compound, symmetry, system, functional, remark, result, experiment
one F atom replacing one O atom in a-InGaZnO4, -, "at an O site originally bonded to Ga at 1.89 Å, Zn at 1.95 Å, In at 2.12 Å", r2SCAN, a learned potential made the glass; not checked against measurements; one site in one model, transition level (+1/−1) below Ec -1.46 eV, -
amorphous InGaZnO_x (In/Ga/Zn molar ratio 1/1/4), -, "O atom (of a hydroxyl; neighbours Zn at 1.94 Å (which has 4 O), In at 2.06 Å (3 O); H at 1.015 Å; 1.01 Å from the defect) at interstitial H (charge -1; as a hydroxyl; nearest metals Zn at 2.2 Å, Zn at 2.3 Å, In at 2.5 Å, Zn at 2.7 Å and Zn at 2.9 Å)", LAK on r2SCAN geometries, "such values missed their lab check; a learned potential made the glass; metals trap two of the electrons, and in HSE06 such forms are almost never as stable as charge +1; includes a lasting rearrangement of the glass", ¹⁷O quadrupole coupling C_Q (eQV_zz/h) 4.67 MHz; η (EFG) 0.47, -
amorphous In-Zn oxide (In:Zn = 1:1), -, -, TASK, a learned potential made the glass; not checked against measurements, mean effective mass of electrons 0.251 m₀, -
amorphous In-Ga oxide (In:Ga = 2:1), -, "O atom (of a hydroxyl; neighbours Ga at 1.98 Å (which has 3 O), In at 2.28 Å (5 O), In at 2.30 Å (6 O); H at 1.009 Å; 1.01 Å from the defect) at interstitial H (charge -1; as a hydroxyl; nearest metals Ga at 2.4 Å, In at 2.7 Å, In at 2.8 Å, In at 2.8 Å and In at 3.2 Å)", HSE06 ΔSCF on r2SCAN geometries, "a learned potential made the glass; it may ionize in a larger cell; metals trap two of the electrons, and in HSE06 such forms are almost never as stable as charge +1; without the cell's charged background, about 0.2 eV higher per unit of positive charge", O 1s core-level binding energy shift relative to the O average in the defect-free film 1.21 eV, -
the intermediate in the aqueous cleavage of the Si-Si bond of Si(SiH3)(SnH3)(OH)-SiH3 (a cluster model of SiGeSn) by HF, -, "3 further explicit waters, etchant at 1 mol/L, associative path; at this point: adduct", ωB97M-V/SMD//B3LYP-D4, -, bond order (Wiberg) of the Si–Si linkage to the departing fragment 0.95; q_IAO(central Si) 0.92 e; IAO atomic charge on the departing Si atom 0.33 e; new-bond Si–F Wiberg index 0.47, -
Pd5Al3, "Pbam, No. 55", axes c < a < b, r2SCAN, -, a 5.378 angstrom; length of lattice vector b 10.507 angstrom; c-axis lattice parameter 4.048 angstrom, "a = 5.35, b = 10.41, c = 4.03 Å (diffraction, on the paper's own axes)"
Si, -, "substitutional Zn neighboring interstitial C, charge -1, spin 1/2, about C2v symmetry, nucleus: Zn with 1 C at 1.94 Å and 2 Si at 2.29 Å, part of the defect, 1.94 Å from the atom with the most spin", r2SCAN on HSE06 geometries, "a lower, rearranged state exists", ⁶⁷Zn quadrupolar coupling constant CQ 70.5 MHz; Voronoi atomic spin population ρ 0.007 electrons, -
dissociative electron attachment to gas-phase AlFBr yielding AlBr⁻ + F, -, -, B2GP-PLYP-D3(BJ)//ωB97X-D3(BJ), not checked against measurements, reaction threshold energy from thermochemistry at 0 K 4.43 eV, -
dissociative electron attachment to gas-phase SiBr3I yielding SiBr2I⁻ + Br, -, -, r2SCAN-D4//ωB97X-D3(BJ), not checked against measurements, reaction threshold energy from thermochemistry at 0 K 0.63 eV, -
interstitial Cu in amorphous Sc2O3, -, "charge 0, mean over cells", r2SCAN, a learned potential made the glass; charge or spin leaves the guest in some cells, atoms-in-molecules charge of Cu at the migration TS 0.62 e; M_tot (migration transition state) 1 μB; dNN(Cu) at the migration transition state 1.95 angstrom; saddle-point strain energy of the amorphous network during migration 1.87 eV, -
polar orthorhombic (Pca21) Hf0.5Zr0.5O2 with Y on 6.25% of the cation sites and compensating vacancies on 1.56% of the O sites, -, "(111) film at 0% biaxial strain, one quasi-random Hf15Zr15Y2O63 cell, uniform polarization reversal with the polar and spacer layers swapping roles", r2SCAN+rVV10, -, mean anion displacement relative to the cations 0.532 angstrom; effective charge of an anion over its travel -1.96 e, -
amorphous In-Ga-Zn oxide (In:Ga:Zn = 5:1:3), -, "O atom (neighbours Ga at 1.85 Å (which has 4 O), Zn at 1.97 Å (4 O), In at 2.11 Å (5 O), Zn at 2.46 Å (3 O); 3.19 Å from the defect) at an O vacancy (charge 0; the missing O was bonded to 2 In and 2 Zn; nearest metals Zn at 1.7 Å, Zn at 1.8 Å, In at 2.4 Å, In at 2.7 Å and Zn at 2.7 Å)", r2SCAN with a full core hole, such values missed their lab check; a learned potential made the glass, "O K-edge onset energy relative to that of the same atom in the defect-free cell -0.41 eV; ΔE_centroid (O K-edge XAS, relative to the same atom without the defect) 0.02 eV", -
inward diffusion of C at the stepped Mo(321) surface, -, "1.8 C atoms/nm², from its most stable site on the surface to that up to 2.15 Å deep", BEEF-vdW + harmonic transition-state theory on rescaled rev-vdW-DF2 geometries and vibrations, -, log₁₀[k(200 °C)/s⁻¹] -5.9; log₁₀[k(300 °C)/s⁻¹] -2.6; log₁₀[k(400 °C)/s⁻¹] -0.3, -
Σ9 (552)/(-1-12)[1-10] asymmetric tilt grain boundary in CsCl-type RhAl, -, -, r2SCAN, not checked against measurements, interfacial work of separation 2.92 J/m², -
aqueous Si-Ge scission with F⁻ as the etching species (SiH(SiH3)2-GeH3 cluster for SiGe), -, "3 further explicit waters, etchant at 1 mol/L, an alternative to the lowest path found, direct path with no adduct", LC-ωPBE-D3(BJ)/SMD//B3LYP-D4, this method missed its lab check; ωB97M-V's barriers for Ge and SiGe are far above those from measured etch rates, "effective activation Gibbs energy at 25 °C (maximum rise above the lowest preceding minimum, reactants included) 118.8 kJ mol⁻¹", -
β-Si3N4(0001) with 6.0 NH2 and 6.0 NH per nm², -, "etch step (*N)2GeF2 + H2O(g) → (*N)GeF2(OH) + *NH (H2O breaking the Ge-N back bond; once the site has reacted with 1 HF; Ge in place of the reacting Si atom; the site also has a dative bond to *NH2), 1.50 nm² cell", HSE06-D3(BJ)//r2SCAN+rVV10, not checked against measurements, E_ads = E(surface + reactant) − E(surface) − E(reactant) -0.62 eV; energy of reaction (infinitely separated reactants to product) -0.22 eV, -
4H-SiC, P63mc, "Al on Si's site next to interstitial H, 4H polytype, charge -1, spin 1/2, on the quasi-cubic site of Si, about Cs symmetry, nucleus: Si with 4 C at 1.89 to 1.91 Å and 1 H at 2.02 Å, 2.02 Å from the atom with the most spin", HSE06, this charge is never the stable one; the isotropic part lacks core polarization, weakest principal silicon-29 hyperfine coupling -28.0 MHz; middle principal silicon-29 HFC value by magnitude -29.1 MHz; largest-magnitude principal component of A(²⁹Si) -29.6 MHz, -
gaseous pyrazine, -, -, ωB97M-V//ωB97X-D3(BJ), -, N(2p) character of the hole left by vertical ionisation 61 %; C(2p) character of the hole left by vertical ionisation 18 %; N(2s) character of the hole left by vertical ionisation 9 %; H(1s) character of the hole left by vertical ionisation 8 %; root-mean-square radius of the orbital emptied on vertical ionisation 1.9 angstrom, -
gas-phase dissociative ionization e⁻ + PMe2(SMe) → PMe(SMe) + CH3⁺ + 2 e⁻, -, -, PBE0-D3(BJ)//ωB97X-D3(BJ), not checked against measurements, reaction threshold energy from thermochemistry at 0 K 12.79 eV, -
SiF2(OH)(CH3) + H2O reaction yielding CH4 + SiF2(OH)2 in water, -, "undissociated molecules at 1 mol/L in pure water, no explicit solvent", DLPNO-CCSD(T)/CBS//B3LYP-D4 plus ωB97M-V/SMD solvation, checked against only a few measurements, Gibbs free energy of reaction at 25 °C -90.8 kJ mol⁻¹, -
bare (111)-oriented iridium surface, -, "surface Ir atom (bonded to H and 9 Ir, and to C and B of the adsorbate; 0.1 Å above the adsorbate-free surface's top heavy atom) beside reacted BMe3 (split into C2H6B (on Ir) and CH3 (on Ir)), coverage 0.98 per nm²", r2SCAN+rVV10, other products may be lower, d(Ir–H) 1.96 angstrom; shortest Ir–Ir bond length 2.69 angstrom; d_max(Ir–Ir) 2.75 angstrom; substrate–adsorbate bond distance d(Ir–C) 2.40 angstrom; substrate–adsorbate bond distance d(Ir–B) 2.53 angstrom, -
In-Ga-O in the amorphous phase (In:Ga at. ratio 3:1), -, "O atom (bonded to 4 In at 2.13 to 2.40 Å), defect-free, quenched sample 3", LAK on r2SCAN geometries, such values missed their lab check; a learned potential made the glass, ¹⁷O quadrupole coupling C_Q (eQV_zz/h) -1.75 MHz, -
"fluorinated wurtzite ZnO(10-10), with 11.9 F per nm²", -, surface Zn atom (bonded to 2 O and 2 F; 1.2 Å below the surface's top heavy atom; one of 4 alike), PBEsol ΔSCF on r2SCAN+rVV10 geometries, "its lab check passed, but had no case like this; the surface is metastable, as it has a lower form", ΔEB(Zn 2p3/2) relative to the substrate line 0.26 eV, -
van der Waals stack of two identically oriented H-MoTe2 monolayers arranged as AbA BcB, -, "at -1% biaxial strain, sites lettered from the bottom, anions in capitals", HSE06-D3(BJ) on r2SCAN+rVV10 geometries, not checked against measurements, "out-of-plane potential difference (top minus bottom, in vacuum) -46.5 mV", -
amorphous HfO2 with 6.7 OH per nm², -, "surface Hf atom (bonded to 6 O, and to O of the adsorbate; 3.1 Å below the adsorbate-free surface's top heavy atom) beside intact adsorbed MoO2Cl2, coverage 0.84 per nm²", r2SCAN ΔSCF on r2SCAN+rVV10 geometries, "its lab check passed, but had no case like this; one small patch, and a learned potential made the glass; its calibration, in a metal, may not carry over; less sure for a transition metal in a compound", hafnium 4f7/2 ionisation energy referred to the adsorbate-free surface's vacuum level after calibration against a single measured line 21.11 eV, -
α-cristobalite SiO2(101) with a surface fluorine density of 4.9 nm⁻², -, "etch step (*O)2SiF2 + CF4(g) → (*O)SiF3 + *OCF3 (CF4 breaking the Si-O back bond; once the site has reacted with 1 HF), 1.63 nm² cell", r2SCAN+rVV10, charges from the smooth valence density, transition-state Bader charge q of the reacting silicon atom 3.29 e; transition-state Bader charge q of the reacting oxygen atom -1.54 e; transition-state Bader charge q of the reacting carbon atom 2.60 e; transition-state Bader charge q of the reacting fluorine atom -0.81 e, -
bare Ru(0001), -, "trichloro(cyclopentadienyl)hafnium adsorbed on a full inhibitor layer of butanethiol (bound by BuSH → C4H9S* + ½ H2; 5.7 per nm²), less one molecule per cell,, 1.57 nm² cell, gas at 10 Pa", transition-state theory on optB88-vdW//r2SCAN+rVV10, not checked against measurements; with estimated vibrations, "log10 θeq of the intact molecule at 250 °C, neglecting reactions -7.8", -
gas-phase reaction Pb(OEt)2 → Pb(OEt) + OEt, -, -, a collision-limit estimate on PBE0-D3(BJ), not checked against measurements, "log10(k∞,max/s⁻¹) at 200 °C -8.5; log10(k∞,max/s⁻¹) at 300 °C -3.5; log10(k∞,max/s⁻¹) at 400 °C 0.0", -
amorphous In-Zn oxide (In:Zn = 2:1), -, "O atom (bonded to 4 In; 2.85 Å from the defect) at interstitial H (charge -1; as a hydroxyl; nearest metals In at 2.6 Å, Zn at 2.7 Å, In at 2.7 Å, In at 2.7 Å and Zn at 2.8 Å)", r2SCAN, "such values missed their lab check; a learned potential made the glass; it may ionize in a larger cell; metals trap two of the electrons, and in HSE06 such forms are almost never as stable as charge +1", ¹⁷O quadrupole coupling C_Q (eQV_zz/h) 1.81 MHz; η (EFG) 0.66, -
the gas-phase oxidative addition Co(CH2CHCH2)(CO)2 + H2O → CoH(CH2CHCH2)(OH)(CO)2, -, -, transition-state theory with Eckart tunneling on ωB97M-V//ωB97X-D3(BJ), this method missed its lab check on rates; may be far slower at low pressure, base-10 logarithm of the high-pressure-limit probability of reaction per collision at 100 °C -25.0; base-10 logarithm of the high-pressure-limit probability of reaction per collision at 200 °C -20.7; base-10 logarithm of the high-pressure-limit probability of reaction per collision at 300 °C -17.8; base-10 logarithm of the high-pressure-limit probability of reaction per collision at 400 °C -15.8, -
Si on an outer site of N in free-standing monolayer WSi2N4, -, -, HSE06, -, ground-state charge for electron chemical potential at midgap -1 e; most positive stable charge state 0.00 e; most negative stable charge state -1 e, -
GaN, -, "Si substituting for N, net spin 1 μB at charge 0 and 0 μB at charge -1", DD-r2SCAN + one-dimensional multiphonon theory with HSE06 coupling, "from an extrapolated curve; other routes probably dominate; such values missed their lab check badly, and real capture can be far faster", "direct multiphonon-emission cross section for valence-band hole capture at 300 K, q = -1 9.3e-22 cm²", -